Calculated properties

| formula | space group | case | functional | remark | result | observed |
|---|---|---|---|---|---|---|
| Si₄CGe₃ | Pmm2 | neutral silicon monovacancy (V_{Si}) (next to 4 Ge), 32-atom cell, from the pure elements | r2SCAN | - | formation energy 2.25 eV | - |
| Ga₃IrY₂ (10-10) surface | P6₃/mmc | 14.1 Å film | HSE06 | - | density of states within about 0.2 eV of the Fermi level 0.360 states/eV per atom | - |
| PtPdGe | P3m1 | - | SevenNet-l3i5 (machine-learned potential) | doubtful: it relaxed to a cell whose proportions differ from the given one's by over 8%; without LO-TO splitting | highest zone-center phonon frequency 211 cm⁻¹ | - |
| Sr2AuGe3 | Fmmm | neutral Au vacancy, 24-atom cell, from the pure elements | PET-OMat-S (machine-learned potential) | - | formation energy 1.06 eV | - |
| Sr2CoReO6 | P21/c | (010) surface, 5.5 Å film | PBEsol | not the ground state | largest spin moment on one atom 1.904 μB | - |
| Co3PtPd2 | C2/m | (100) surface, 21.9 Å film | HSE12s | - | density of states within about 0.2 eV of the Fermi level 0.295 states/eV per atom; spin polarisation near the Fermi level -13.25 %; largest spin moment on one atom 2.599 μB | - |
| Mo₃TaSe₇Te | Cm | - | rVV10 | doubtful: it relaxed to a cell whose proportions differ from the given one's by over 8% | density of states within about 0.4 eV of the Fermi level 0.400 states/eV per atom | - |
| TlScGeBr₆ (11-20) surface | P312 | 3.5 Å film | HSE06 | - | surface energy 0.12 J/m² | - |
| In₂AuYb | Cmcm | - | PBEsol | - | volume 22.6 Å³ per atom | volume 23.16 Å³/atom (diffraction) |
| TeS | C2 | - | r²SCAN+D3(BJ) | - | density 4.569 g/cm³; mean distance to the nearest neighbour 2.447 Å; lattice constant a 12.81 Å; lattice constant b 4.450 Å; lattice constant c 7.545 Å; β of the conventional cell 126.0 ° | - |
| Cr₂Ti₂CN₃ | R-3m | neutral antisite chromium on the titanium sublattice (Cr_{Ti}), 32-atom cell | PBEsol+DMFT | - | largest lasting moment of a d shell in the paramagnet 2.380 μB; largest instantaneous moment of a d shell 2.800 μB | - |
| In₆AsSb₅ | P-1 | substitutional sulfur on the antimony site (S_{Sb}) (site 3 of 3), 1 in 10 | vdW-DF2 | doubtful: it includes the strain energy of another functional's geometry | substitution energy -1.27 eV | - |